Simulation summary

PaMnCSb in P4/nmm by HSE06 hybrid DFT -> computed E_gap 0.7 eV
Be2PN3 in Cmc2_1 by DD-r2SCANH -> computed E_gap 7.3 eV
Sc2B2O in R-3m by r2SCAN meta-GGA -> computed E_gap 0.0 eV
Re3CN in R-3m by r2SCAN meta-GGA -> computed E_gap 0.0 eV
Na-Ca-Bi compound Na4CaBi2 in R-3m by HSE06+D3 -> computed E_gap 0.6 eV
lithium magnesium selenide (Li2MgSe2) in P4_2/nmc by DD-RSH-CAM with spin-orbit coupling -> computed E_gap 4.4 eV
GaZnGeN3 in P2_1 by HSE06 hybrid DFT -> computed E_gap 3.2 eV [measured: GaZnGeN3 (alloy, P63mc): band gap = 3.03 eV (diffuse reflectance)]
MgS2 in Pa-3 by HSE06 hybrid DFT -> computed E_gap 3.5 eV
manganese platinum antimonide (MnPtSb) in F-43m by r2SCAN meta-GGA -> computed E_gap 0.0 eV
HgGa2Se2 in P-3m1 by HSE06+D3 -> computed E_gap 0.2 eV
half-Heusler PbPdZr in F-43m by r2SCAN meta-GGA -> computed E_gap 0.4 eV
SnCdRbCsTe4 in Fdd2 by HSE06 hybrid DFT -> computed E_gap 1.6 eV
calcium silver bismuth telluride (CaAgBiTe3) in P3m1 by r2SCAN meta-GGA -> computed E_gap 0.9 eV
neodymium nickel palladium oxide (Nd2NiPdO5) in P4_1 by an optimally tuned hybrid (remark: 4f levels left out) -> computed E_gap 2.4 eV
manganese tungsten oxide (Mn6WO12) in R-3 by r2SCAN meta-GGA -> computed E_gap 0.7 eV
BeW6O12 in R3 by r2SCAN meta-GGA -> computed E_gap 2.1 eV
lutetium zinc hafnium fluoride (LuZn2Hf2F15) in R3c by PBE0 -> computed E_gap 9.1 eV
zinc beryllium telluride (ZnBe2Te3) in I-4m2 by r2SCAN meta-GGA -> computed E_gap 2.4 eV
copper gold tantalum telluride (Cu3Au3Ta2Te8) in R3m by HSE06 hybrid DFT -> computed E_gap 1.8 eV
zirconium chloride (ZrCl2) in P6_3/mmc by HSE06+D3 -> computed E_gap 1.4 eV
BaMgTe2O6 in Pnma by PBE0 -> computed E_gap 5.5 eV
AgZnSi3AsP4 in P1 by HSE06 hybrid DFT -> computed E_gap 1.7 eV
neodymium actinium beryllium oxide (NdAc3Be4O10) in P1 by HSE06 hybrid DFT (remark: 4f levels left out) -> computed E_gap 5.7 eV
molybdenum silicide (MoSi2) in P6_222 by HSE06 hybrid DFT -> computed E_gap 0.4 eV